Computed values

At the PBE level, CaBe2As2 [P-3m1] shows a lowest optical phonon at the zone centre (negative if imaginary) of 81.77 cm⁻¹, a mean electronic relative permittivity of 10.43 and a long-wavelength refractive index (mean over directions) of 3.229.

At the Tersoff (force field) level, α-quartz SiO2 (under uniaxial strain of +3% in the [1-100] direction, other dimensions fixed) shows an energy relative to the unstrained cell of 4.419 meV/atom and a uniaxial stress, positive in tension of 3.503 GPa.

According to MACE-MPA-0 (machine-learned potential), Pb2SnTiO6 [P4/mmm] has a volume of 13.2 Å³ per atom.

According to AM05, Hf3Nb3Al6C10 [P-3m1] has a density of states within about 0.4 eV of the Fermi level of 0.197 states/eV per atom.

According to PET-OMat-S (machine-learned potential), Sc2YN3 [Immm] has a lowest optical phonon at the zone centre (negative if imaginary) of 144.9 cm⁻¹.

According to r²SCAN, ordered Zr0.125Hf0.875Si [Pmmm] (P = 16 GPa) has a volume of 15.6 Å³ per atom.

At the PET-OMAD-S (machine-learned potential) level, CuZr [Cm] (biaxially strained by +1% in the (100) plane) shows a volume of 16.9 Å³ per atom.

At the rSCAN level, KBe2BO3F2 [R-3c] (remark: doubtful: it includes the strain energy of another functional's geometry) shows an energy relative to the R32 structure of -0.010 meV/atom.

At the SevenNet-l3i5 (machine-learned potential) level, BaTaO3 [Pm-3m] shows a bulk modulus of 183 GPa.

At the PBEsol level, NiAs-type MoN [P63/mmc] shows a density of states within about 0.2 eV of the Fermi level of 0.465 states/eV per atom and a mean Fermi velocity of 6.985 10⁵ m/s.

At the HSE03 level, ZnGeTi2O6 [R3] (biaxially strained by -2% in the (0001) plane) shows a theoretical band gap of 1.87 eV.

At the MACE-MPA-0 (machine-learned potential) level, Ni6MoSi6 [P6/mmm] (biaxially strained by +2.4% in the (0001) plane) shows a lowest optical phonon at the zone centre (negative if imaginary) of -67.26 cm⁻¹.

According to PBE+D3(BJ), InVN2Cl2 [Cm] (biaxially strained by -3% in the (100) plane) has an energy relative to the unstrained cell of 13.99 meV/atom and a mean in-plane stress, positive in tension of -4.038 GPa.

According to MACE-MPA-0 (machine-learned potential), NaTl-type LiGa (fixed LiAl cell) has a lowest optical phonon at the zone centre (negative if imaginary) of 142.0 cm⁻¹.

According to r²SCAN, WV3O8 [C2/m] has a volume of 10.3 Å³ per atom.

According to optB88-vdW, CsAlSeTe [Fmmm] has a volume of 34.5 Å³ per atom.

At the PBEsol level, PtRu2NiSi4 [Pm] shows a formation energy of -0.70 eV per atom.

According to LDA, ScN [P63/mmc] has a theoretical band gap of 0.22 eV. In the lab, ScN (rock salt, Fm-3m) shows a band gap of 1.2 eV (ARPES).

At the r²SCAN level, CsCl-type MgPd [Pm-3m] (+3% uniaxial strain along [001]) (remark: doubtful) shows an energy relative to the unstrained cell of -3.243 meV/atom.

According to AM05+SOC, hcp Ir [P63/mmc] (biaxially strained by +1% in the (0001) plane) (remark: doubtful) has a mean Fermi velocity of 4.628 10⁵ m/s.

At the PBEsol level, Na2LiAsO4 [P-6m2] (remark: doubtful: it includes the strain energy of another functional's geometry) shows a formation energy of -1.28 eV per atom.

At the LDA (VWN) level, LiTi3Se6 [P-3m1] shows a density of states within about 0.2 eV of the Fermi level of 0.429 states/eV per atom.

At the PET-OMat-S (machine-learned potential) level, ordered Ge0.25Sn0.75O2 [P2/m] shows a volume of 11.9 Å³ per atom.

At the PET-MAD-S 1.6 (machine-learned potential) level, ordered Mg0.5Cd0.5Se [P3m1] (fixed MgCdS2 cell) shows a lowest optical phonon at the zone centre (negative if imaginary) of 23.09 cm⁻¹.

At the LDA level, LaBiAl2O6 [I-42m] (remark: doubtful) shows a hole mass (harmonic mean over directions) of 1.343 m_e.

At the GFN1-xTB (tight binding) level, InAs (biaxially strained by +3% in the (110) plane) (remark: without LO-TO splitting) shows a highest zone-center phonon of 217 cm⁻¹. Experiment gives unstrained InAs (F-43m) a highest zone-centre phonon of 217 cm⁻¹ (at room temperature, by Raman scattering).

At the SevenNet-l3i5 (machine-learned potential) level, PtAgCu2 [R3m] shows a shear modulus (Hill average) of 47.15 GPa, a Young's modulus (Hill average) of 129.9 GPa, an elastic constant C11 of 292.0 GPa, an elastic constant C12 of 169.2 GPa, an elastic constant C13 of 110.0 GPa and an elastic constant C33 of 248.7 GPa.

At the MACE-MPA-0+D3(BJ) (machine-learned potential) level, Sr3CdNb2O9 [P-3m1] shows a lowest optical phonon at the zone centre (negative if imaginary) of -169.4 cm⁻¹.

At the PBEsol level, SrAl2TiO6 [R32] (at 6 GPa) shows a hole mass (harmonic mean over directions) of 1.319 m_e.

At the PBEsol level, CoNi3GeSi3 [Pm] (+2.25% shear strain between [100] and [010]) shows a density of states within about 0.2 eV of the Fermi level of 0.278 states/eV per atom, an energy relative to the unstrained cell of 2.724 meV/atom and a shear stress of 3.222 GPa.

At the rev-vdW-DF2 level, CrSBr [Pmmn] shows a magnetic moment of 1.00 μB per atom. Experimentally, it has a saturation moment per atom of 0.9167 μB (orthorhombic layered van der Waals, single crystal, in a saturating field, magnetization).

At the PBEsol level, TaIrAl2 [I-4m2] (+1.2% [110] uniaxial strain) shows a volume of 15.2 Å³ per atom.